KF (Fm-3m): calculated and measured properties

LO phonon
- calculated, GGA-PBEsol: 314 cm⁻¹
- calculated, r2SCANh: 327 cm⁻¹
- calculated, B3LYP: 312 cm⁻¹
- calculated, HSE06+D3: 335 cm⁻¹
- calculated, PBE0: 315 cm⁻¹
- calculated, revPBE+D3: 308 cm⁻¹
- calculated, LDA: 339 cm⁻¹
- calculated, HSE06: 315 cm⁻¹
- calculated, BLYP: 297 cm⁻¹
- calculated, r2SCAN+rVV10: 333 cm⁻¹
- calculated, GGA-PBE: 301 cm⁻¹
- calculated, revPBE: 284 cm⁻¹
- calculated, r²SCAN: 321 cm⁻¹
- calculated, PBE+D3: 315 cm⁻¹
- measured: 326 cm⁻¹ (cubic)
- measured: 324 cm⁻¹
- measured: 330 cm⁻¹
- measured: 334 cm⁻¹ (rock salt)

Poisson's ratio
- calculated, rVV10: 0.28
- calculated, GGA-PBEsol: 0.272
- calculated, HSE06: 0.264
- calculated, LDA: 0.293
- calculated, AM05: 0.254
- calculated, vdW-DF3-opt2: 0.268
- calculated, r2SCAN0: 0.281
- calculated, SevenNet-0 (machine-learned potential): 0.277
- calculated, LAK: 0.295
- calculated, GGA-PBE: 0.262
- calculated, r2SCAN+D4: 0.283
- calculated, r2SCAN+D3: 0.286
- calculated, SCAN: 0.284
- calculated, r²SCAN: 0.28
- measured: 0.28
- measured: 0.283 (rock salt, 300 K, Hill average of single-crystal constants, ultrasonic pulse)
- measured: 0.275 (rock salt, 295 K, Hill average of single-crystal constants, ultrasonic pulse)
- measured: 0.274 (298 K)

Lattice constant a
- calculated, GGA-PBEsol: 5.3 Å
- calculated, GGA-PBE: 5.415 Å
- calculated, r2SCAN-L: 5.309 Å
- calculated, vdW-DF-cx: 5.352 Å
- calculated, PBE0: 5.365 Å
- calculated, B3LYP: 5.395 Å
- calculated, HSE06+D3: 5.267 Å
- calculated, r²SCAN: 5.316 Å
- calculated, LDA: 5.156 Å
- calculated, r2SCANh: 5.31 Å
- calculated, HSE06: 5.369 Å
- calculated, revPBE: 5.554 Å
- calculated, vdW-DF2: 5.393 Å
- calculated, MS2: 5.331 Å
- measured: 5.347 Å (298 K)
- measured: 5.33 Å
- measured: 5.351 Å (rock salt)
- measured: 5.34 Å (298 K, x-ray diffraction)